First-principles data

| Formula | Space group | System | Method | Remark | Result | measured |
|---|---|---|---|---|---|---|
| V2Mn3Al | P4/mmm | (101) surface, 8.2 Å film | r2SCAN+rVV10 | doubtful | density of electronic states g(E) within roughly 0.2 eV on either side of the Fermi level 0.668 states/eV per atom; spin polarization near E$_{F}$ -7.75 %; maximum atom-resolved spin moment 4.005 μ_B | - |
| Pd$_{3}$In | Pm$\bar{3}$m, No. 221 | - | PBEsol | - | calculated energy gap 0.00 eV | - |
| Y2PdGe | Amm2 | (010) surface, 11.6 Å film | HSE06 | - | calculated energy gap 0.00 eV | - |
| hexagonal barium nickel trioxide | P6_3mc, no. 186 | phosphorus substituting for nickel (PNi), 16.7% P | PBEsol | - | cell parameter a 5.582 Å; lattice constant c 4.780 Å; average nearest-neighbor distance at the 6-coordinate dopant site 1.719 Å; relative variation of the volume per atom -0.419 % | - |
| HfTaSi | Fmmm | - | PBEsol | - | average volume per atom 17.4 A^3/atom | - |
| AcYTl2Se4 | P2/m | neutral Tl-on-Ac antisite, 32-atom cell | r²SCAN | - | average outward displacement of the defect's nearest neighbors -0.139 Å; largest atomic shift in the host crystal 0.160 Å | - |
| AgAuAl$_{2}$ | P$\bar{1}$, No. 2 | - | LDA | doubtful: it includes the strain energy of another functional's geometry | E$_{f}$ -0.28 eV per atom | - |
| TlO$_{3}$Cl | R3m, No. 160 | - | HSE12 | - | conduction-band effective mass 0.60 m_0 | - |
| YGa$_{3}$Al$_{2}$N$_{6}$ | P2, No. 3 | - | HSE06 | - | calculated energy gap 3.33 eV | - |
| LiLa$_{2}$TaO$_{6}$(11$\bar{2}$0) | R$\bar{3}$, No. 148 | slab thickness = 5.7 Å | HSE06 | - | electron affinity (EA) 1.71 eV | - |
| MnAlSi(010) | Pnma, No. 62 | slab thickness = 4.5 Å | PBEsol+SOC | doubtful | total magnetic moment per atom 0.67 μ_B/atom | - |
| HfNb2Al2 | P4/mbm | Si substituting for Al, 1 in 12 | r2SCAN+rVV10 | - | density of electronic states g(E) within roughly 0.4 eV on either side of the Fermi level 0.569 states/eV per atom | - |
| Au$_{2}$Zn$_{2}$In | I4/mmm, No. 139 | point defect Pb$_\text{In}$, 1 out of 5 | HSE06 | - | energy of substitution -0.02 eV | - |
| A15 V3Pd | Pm-3n | Zn substituting for V, 1 in 24 | PBEsol | - | density of electronic states g(E) within roughly 0.4 eV on either side of the Fermi level 1.211 states/eV per atom | - |
| Sc2RuNi | P4/mmm | (110) surface, 6.7 Å film | HSE06 | - | density of electronic states g(E) within roughly 0.2 eV on either side of the Fermi level 0.560 states/eV per atom | - |
| CsLiTeCl$_{6}$(11$\bar{2}$0) | P312, No. 149 | slab thickness = 6.6 Å | r²SCAN | - | IP 6.70 eV | - |
| ordered AlAs$_{0.2}$Sb$_{0.8}$ | Imm2, No. 44 | - | PBEsol | - | calculated lowest direct band-gap energy E$_{dir}$ 0.913 eV | - |
| RaSrCdSb$_{2}$ | Cmc2$_{1}$, No. 36 | - | PBEsol | - | E$_{f}$ -0.85 eV per atom | - |
| Cd$_{3}$ZnS$_{3}$Te(11$\bar{2}$0) | P3m1, No. 156 | slab thickness = 10.3 Å | HSE06 | - | average nearest-neighbor distance 2.472 Å; film thickness t from the outermost nuclear positions 9.737 Å; minimum distance between any two atoms 2.252 Å | - |
| triclinic ordered RbTe0.5Se0.5S2 | P1 | - | PBEsol | doubtful | harmonic mean of the directional hole effective masses 1.249 m_0 | - |
| KO3Br | R3m | - | SCAN | - | average volume per atom 16.4 A^3/atom | volume 16.95 Å³/atom (diffraction) |
| GaAlB$_{2}$P$_{4}$(010) | Cm, No. 8 | slab thickness = 5.2 Å | HSE06 | doubtful: it includes the strain energy of another functional's geometry | surface energy 1.11 J m-2 | - |
| ZrSHCl | R3m, No. 160 | atomically thin sheet, 1-layer slab | PET-OMat-S+D3(BJ) (machine-learned potential) | - | cleavage energy E$_{cl}$ 0.37 J m-2 | - |
| CuP$_{2}$ | P2$_{1}$/c, No. 14 | - | PBEsol | - | average volume per atom 15.7 A^3/atom | volume 16.14 Å³/atom (diffraction) |